Computed values

MgO2 (space group Pa-3) / DD-RSH-CAM / theoretical widest gap near the Fermi level 9.462 eV / theoretical gap between filled and empty levels 9.462 eV; vs experiment: MgO2 (Pa-3): optical gap 4.41 eV (nanostructure, UV-Vis absorption)
In5AsSb4 (space group I-4), (100) slab, 15.2 Å thick film / HISS+SOC / electron affinity 3.50 eV
Al6PAs4Sb (space group Pm), germanium-on-antimony substitution, 1 out of 4 / HSE06 hybrid DFT / theoretical widest gap near the Fermi level 1.002 eV / theoretical gap between filled and empty levels 0.000 eV
VCr2 (space group Cmcm) / r2SCAN meta-GGA / theoretical band gap 0.00 eV
Y2In5Sn (space group Pbam) / HSE06 hybrid DFT / density of states within about 0.4 eV of the Fermi level 0.373 states/eV per atom
Ba2MgAu6Al (space group R-3m) / PET-OMat-S (machine-learned potential) / elastic constant C44 9.24 GPa / Poisson's ratio (Hill average) 0.388 / longitudinal speed of sound in a polycrystal 2.688 km/s / transverse speed of sound in a polycrystal 1.150 km/s / elastic Debye temperature 130.9 K
Ba3SiO5 (space group P-43m) / PBEsol+D4 / longitudinal speed of sound in a polycrystal 4.836 km/s / transverse speed of sound in a polycrystal 2.412 km/s / elastic Debye temperature 309.1 K
HP2-SiS2 (space group P21/c), sodium-on-silicon substitution (site 3 of 3), 1 out of 12 / HSE06 hybrid DFT / theoretical widest gap near the Fermi level 1.659 eV / theoretical gap between filled and empty levels 1.586 eV / net spin moment of the cell 1 μB / largest spin moment on one atom 0.281 μB
Mo3IrPt2 (space group P2/m), (001) slab, 13.3 Å thick film / r2SCAN+SOC / work function 5.09 eV
CsKZn2As2 (space group P-3m1), (11-20) slab, 10.5 Å thick film / HSE12 / theoretical band gap 1.80 eV
LaAgZn2 (space group Fm-3m), neutral vacant zinc site, 32-atom simulation cell / r2SCAN meta-GGA / density of states within about 0.4 eV of the Fermi level 0.509 states/eV per atom
BaPd2SnSb (space group P21/m) / DFT (PBEsol) / formation energy -0.81 eV per atom
Rh14CuAl (space group P4/mmm), neutral Rh vacancy (site 5 of 5), 32-atom cell / HSE06 hybrid DFT / density of states within about 0.4 eV of the Fermi level 0.846 states/eV per atom
Pb2RuBiO6 (space group P21/c) / HSE06 hybrid DFT (remark: not the ground state) / theoretical band gap 1.21 eV
MnAu2Sn6 (space group Immm), (001) slab, 14.3 Å thick film / HSE06 hybrid DFT (remark: doubtful) / density of states within about 0.2 eV of the Fermi level 0.390 states/eV per atom
RhCu4Al5 (space group P4/m), (110) slab, 13.9 Å thick film / DFT (PBEsol) / work function 4.30 eV